zinc-blende CdO / GGA-PBE / cell volume per atom: 17 Å³/atom [measured: CdO (Fm-3m): volume = 12.94 Å³/atom (diffraction)]
CHf2N3Zr2 (R-3m), Sn substitutional on Zr, 1 in every 8 substituted / GGA-PBEsol / substitutional energy: 6.3 eV
alpha-LiAlO2 (R-3m), neutral O vacancy, 28-atom cell, from the pure elements / MACE-MPA-0 (machine-learned potential) / defect formation enthalpy ΔHf: 8.0 eV
ordered Ge0.125Si0.875 (R3m), Sb substitutional on Ge, 1 in every 4 substituted / GGA-PBE (remark: doubtful: it includes the strain energy of another functional's geometry) / substitutional energy: 1.2 eV
C5Si4Ta (R3m) / GGA-PBEsol (remark: doubtful: the average over energy may be far from the value at the Fermi level itself, and can even change the other way) / density of states N(E) averaged over approximately EF ± 0.4 eV: 0.214 states/eV per atom
Ga2SeS (C2/m) / PBE+D4 (remark: doubtful: it includes the strain energy of another functional's geometry) / formation enthalpy: -0.6 eV atom⁻¹
AsGeSe, neutral antisite Ge on the As sublattice in a sheet, 24-atom simulation cell / GGA-PBE / thickness excluding van der Waals radii: 3.616 Å / average outward relaxation of the first-neighbor shell around the defect: 0.087 Å / maximum host-atom displacement: 0.274 Å
(10-10) 6H-SZn surface (P63mc), 11.1 Å slab / HSE06@PBE / ionisation energy: 5.9 eV [measured: SZn (phase not stated): ionisation energy = 7.5 eV]